Calculated properties

Q: What does r2SCAN give for aluminum tetraoxycarbide (I-4, #82)?
A: The volume per atom is 11.7 Å^3/atom.
In experiments on Al4CO4 (Cmc21), the volume is 12.46 Å³/atom (diffraction).